When ScSbSe2Te (R3m) is calculated with LDA, the m_e* is 1.31 mₑ.
When a nanosheet of NbSeSI₂ is calculated with PBE0@PBE, the ionization potential is 5.86 eV.
We ran GGA-PBE on Ti8Si5Ge3 (Pm) (+2% biaxial strain in the (001) plane) and found that its calculated band-gap energy is 0.00 eV.
When spinel CoNi₂S₄ (#227) (pressure: 8 GPa) is calculated with GGA-PBEsol, the D(E) averaged from about 0.4 eV below to about 0.4 eV above E_F is 0.460 states/eV per atom.
We ran PET-OMat-S (machine-learned potential) on TiO₂ (anatase) and found that its volume is 11.7 Å³ per atom. When TiO2 (I41/amd) is measured, the volume is 11.36 Å³/atom (diffraction).
When monoclinic Hf₃Zr₃N₄O₆ (#8) (uniaxial strain ε = +3% along [010]) is calculated with r²SCAN, the cell parameter a is 10.37 angstrom, the cell length b is 4.167 angstrom, the c lattice constant is 10.52 angstrom, the ρ is 7.022 g/cc, the mean nearest-neighbor separation is 2.082 angstrom and the minimum first-shell distance around Hf is 1.978 angstrom.
When tetragonal CoNiAl₂ (#123) is calculated with GGA-PBE, the net magnetization is 0.16 μB per atom.
When W3Ge2Si4 (Fmm2) (+1.6% biaxial strain in the (010) plane, other dimensions held) is calculated with r²SCAN, the mean nearest-neighbor separation is 2.616 angstrom, the minimum first-shell distance around Si is 2.599 angstrom and the distance from Si to its farthest first-shell neighbor is 2.760 angstrom.
When LaY3O6 (Pm) is calculated with MACE-MPA-0 (machine-learned potential), the Voigt–Reuss–Hill shear modulus is 42.05 GPa and the Hill Young's modulus E_H is 113.3 GPa.
We ran GGA-PBE on tetragonal TiAg (#129) and found that its D(E) averaged from about 0.2 eV below to about 0.2 eV above E_F is 0.593 states/eV per atom and its Fermi velocity averaged over the Fermi surface is 4.022 10⁵ m/s.
When pyrite-type NiAs₂ is calculated with GGA-PBE, the ρ is 7.111 g/cc, the mean nearest-neighbor separation is 2.407 angstrom, the cell parameter a is 5.797 angstrom and the ⟨d_NN⟩ (Ni site, 6-fold coordination) is 2.407 angstrom. Measurements on NiAs2 (Pa-3) find a density of 7.24 g/cm³ (pyrite, 298 K) and a = 5.763 Å (pyrite, 298 K).
When orthorhombic Mg₂SeSO₈ (#38) is calculated with PBE+U, the hole conductivity effective mass (directional harmonic mean) is 2.165 mₑ.
When CuAl2O4 (Fd-3m) is calculated with WC, the calculated band-gap energy is 0.00 eV.
We ran rev-vdW-DF2 on orthorhombic Cr₂OTeI₂ (#25) and found that its volume is 25.3 Å³ per atom.
When cubic Co (#225) is calculated with r²SCAN, the net magnetization is 1.84 μB per atom. In experiments on Co (Fm-3m), the saturation moment per atom is 1.7 μB (fcc, approximate value).
When trigonal V₂WMoTe₈ (#156) (-0.5% equibiaxial strain in (0001)) is calculated with rev-vdW-DF2, the cell parameter a is 3.541 angstrom, the c lattice constant is 27.71 angstrom, the ρ is 7.739 g/cc, the mean nearest-neighbor separation is 2.714 angstrom, the minimum first-shell distance around W is 2.737 angstrom and the distance from W to its farthest first-shell neighbor is 2.738 angstrom.